Cu2La (P6/mmm) by optB88-vdW (remark: without LO-TO splitting) -> highest Γ-point phonon frequency 191 1/cm
Al2TaRu (I4/mmm), using the TiTaAl2 cell parameters by DFT (PBEsol) -> basal-plane ρλ 7.706 10⁻¹⁶ Ω m², ρ × λ parallel to the c axis 7.080 10⁻¹⁶ Ω m²
Bi2O2Se (I4/mmm), +0.75% biaxial strain in the (001) plane by PET-OMAD-S (machine-learned potential) -> atomic volume 18 A^3/atom [experimental value: unstrained Bi2O2Se (I4/mmm): volume 18.49 Å³/atom (diffraction)]
GaAl2PN2 (Cm) by DFT (PBEsol) -> Voigt–Reuss–Hill shear modulus 79.52 GPa, polycrystalline Young's modulus (Hill) 201.1 GPa, Poisson's ratio (Hill) 0.265, Vickers hardness (empirical model) 12.01 GPa, aggregate compressional wave velocity VP 8.110 km s⁻¹, polycrystalline shear wave velocity 4.588 km s⁻¹
fluorite-type PtSn2 (Fm-3m) by DFT (PBE) -> atomic volume 23 A^3/atom [experimental value: volume 22.19 Å³/atom (diffraction)]
MgZnSe2 (R-3m), -1% biaxial strain in the (0001) plane by HSEsol -> calculated energy band gap 1.1 eV
ordered Zr0.5Hf0.5C (P4/mmm) by r2SCAN meta-GGA -> density of states within about 0.2 eV of the Fermi energy 0.120 states/eV per atom, Voigt–Reuss–Hill shear modulus 182.4 GPa, polycrystalline Young's modulus (Hill) 435.9 GPa, elastic tensor component C11 476.3 GPa, elastic tensor component C12 126.4 GPa, elastic tensor component C13 110.0 GPa
rock-salt scandium monoselenide by r2SCAN meta-GGA (remark: doubtful) -> electron-phonon coupling constant λ 2.253, mean free path of electrons at room temperature 1.435 nm
cubic cadmium sulfide (F-43m) by DFT (PBE) -> calculated energy band gap 1.2 eV [experimental value: band gap 2.5 eV (cubic, 298 K)]
InBPSb (R3m), (0001) in-plane biaxial strain of +1.5% by HSE06@PBE -> calculated energy band gap 1.1 eV
hcp Al (P63/mmc) by r2SCAN meta-GGA -> density of states within about 0.4 eV of the Fermi energy 0.380 states/eV per atom
rock-salt LiBr (Fm-3m) by DFT (PBE) -> atomic volume 21 A^3/atom [experimental value: volume 20.81 Å³/atom (diffraction)]
δ-tungsten carbide, pressurized to 2.5 GPa by r2SCAN meta-GGA -> atomic volume 10 A^3/atom [experimental value: WC (P-6m2) at ambient pressure: volume 10.32 Å³/atom (diffraction)]
LiPN2 (I-42d), pressurized to 10 GPa by DFT (PBEsol) -> calculated energy band gap 3.5 eV
A15 Nb3Sb by DFT (PBE) -> atomic volume 19 A^3/atom [experimental value: volume 18.19 Å³/atom (diffraction)]
delafossite AgInO2 (R-3m), +0.5% biaxial strain in the (0001) plane by DFT (PBEsol) -> strain perpendicular to the (0001) plane -0.283 %